DFT results

When AlVGeN in P-6m2 (at 1.5 GPa) is calculated with rev-vdW-DF2, the theoretical energy band gap is 0.00 eV.

We ran PET-OMAD-S (machine-learned potential) on Pd₃CuSn₂ in Immm, no. 71 and found that its E_form is -0.41 eV atom⁻¹.

In the lab, AgGaS2 (I-42d) shows a volume of 21.15 Å³/atom (diffraction). We ran PET-OMAD-S (machine-learned potential) on AgGaS2 in Amm2 and found that its V/N is 21.4 Å^3/atom.

When GeSi₃O₈ in P2/m, no. 10 (+1% (001) biaxial strain) is calculated with PBE, the unit-cell edge length a is 4.334 Å, the unit cell dimension b is 2.774 Å, the cell parameter along the c axis is 8.528 Å, the theoretical density is 4.614 g/cm³, the avg. NN distance rNN is 1.812 Å and the d_min(Si–first shell) is 1.792 Å.

We ran PBEsol on Ag₄GeSe₂S₂ in P4̄2₁m, no. 113 and found that its theoretical energy band gap is 0.00 eV.

We ran r2SCAN+D3(BJ) on Sn₃C₂Ge in I4̄m2, no. 119 (uniaxially strained by +1.5% along [110], zero transverse strain) (remark: doubtful) and found that its density of states N(E) averaged over approximately EF ± 0.2 eV is 0.071 states/eV per atom.

When Y₂Zr₃Al₃ in Amm2, no. 38 (-1% (010) biaxial strain) is calculated with PBE, the unit-cell edge length a is 4.957 Å, the unit cell dimension b is 6.597 Å, the cell parameter along the c axis is 10.96 Å, the theoretical density is 4.934 g/cm³, the avg. NN distance rNN is 2.939 Å and the d_min(Al–first shell) is 2.799 Å.

We ran PBE0@PBE on a two-dimensional (2D) nanosheet of HfSn₂S₅Se (in-plane εxx = εyy = +2.4%) and found that its theoretical lowest direct band-gap energy E_dir is 2.464 eV.

When Li (Fm-3m) is measured, the volume is 21.35 Å³/atom (diffraction). When Li in Fm3̄m, no. 225 is calculated with PBE, the V/N is 20.8 Å^3/atom.

We ran SevenNet-0 (machine-learned potential) on HfSnSi₂O₈ in I4̄m2, no. 119 (+3% shear deformation between [100] and [001]) and found that its strain energy Es is 2.590 meV per atom and its stress in shear is 2.486 GPa.

When a sheet of W2Te3S is calculated with PBEsol, the unit-cell edge length a is 3.399 Å, the unit cell dimension b is 5.868 Å, the avg. NN distance rNN is 2.552 Å, the out-of-plane distance between the outermost atoms is 3.754 Å, the d_min(W–first shell) is 2.393 Å and the maximum first-shell bond length around tungsten is 2.723 Å.

When Sc₃InN₄ in R3̄m, no. 166 is calculated with PBEsol, the average electron effective mass is 0.41 m0.

When cubic BAs in F-43m (+1% biaxial strain in the (001) plane, other dimensions held) is calculated with PBE, the avg. NN distance rNN is 2.100 Å, the d_min(B–first shell) is 2.100 Å and the maximum first-shell bond length around boron is 2.100 Å.

We ran PBE on ZnCdSn2O6 in R3 (+2.4% uniaxial strain along [0001]) and found that its theoretical energy band gap is 1.10 eV.

When Hf3AuZn2 in P-3m1 is calculated with SevenNet-l3i5 (machine-learned potential), the E_form is -0.28 eV atom⁻¹.

In the lab, CuInTe2 (chalcopyrite, I-42d) shows a density of 6.1 g/cm³. When CuInTe₂ in R3̄m, no. 166 is calculated with PBEsol, the unit-cell edge length a is 4.049 Å, the cell parameter along the c axis is 20.23 Å, the theoretical density is 7.519 g/cm³ and the avg. NN distance rNN is 2.817 Å.

When unstrained Li2SrSnS4 (tetragonal, I-42m) is measured, a = 6.659, c = 7.918 Å and the density is 3.296 g/cm³ (calculated from X-ray cell). When Li2SrSnS4 in I-42m (-1.2% uniaxial strain along [100]) is calculated with PBEsol, the cell parameter along the c axis is 7.872 Å, the theoretical density is 3.357 g/cm³, the avg. NN distance rNN is 2.486 Å, the d_min(Li–first shell) is 2.432 Å, the maximum first-shell bond length around lithium is 2.454 Å and the avg. transverse strain εT is 0.394 %.

When CaZrSb₂ in R3̄m, no. 166 (at the lattice parameters of CaZrBi₂) is calculated with PBEsol, the density of states N(E) averaged over approximately EF ± 0.2 eV is 0.262 states/eV per atom and the mean magnitude of the group velocity on the Fermi surface is 5.375 10⁵ m/s.

As measured, MnFe2O4 (Fd-3m) has a saturation moment per atom of 0.657 μB (spinel). We ran LDA on jacobsite (MnFe₂O₄) and found that its net magnetization is 0.71 Bohr magnetons per atom.

When Al₃InP₄ in P4̄3m, no. 215 (+0.5% (001) biaxial strain) is calculated with PBEsol, the V/N is 21.7 Å^3/atom.

We ran PET-MAD-S 1.6 (machine-learned potential) on YScGa₂N₄ in R3̄m, no. 166 and found that its E_form is -1.07 eV atom⁻¹.

We ran PBE+D3(BJ) on Ga₄TeSe₃ in P3m1, no. 156 (uniaxial strain ε = +1.5% along [11̄00]) and found that its mh* (harmonic average over directions) is 0.123 m0, its strain energy Es is 1.304 meV per atom and its σ (uniaxial, tension positive) is 1.143 GPa.

We ran r2SCAN on NiAs2 in C2/c (remark: doubtful: it includes the strain energy of another functional's geometry) and found that its E_form is -0.18 eV atom⁻¹.

We ran PBE on Al₄TiC₄ in P3̄m1, no. 164 (uniaxially strained by +3% along [11̄00], zero transverse strain) and found that its density of states N(E) averaged over approximately EF ± 0.4 eV is 0.151 states/eV per atom, its strain energy Es is 9.944 meV per atom and its σ (uniaxial, tension positive) is 9.501 GPa.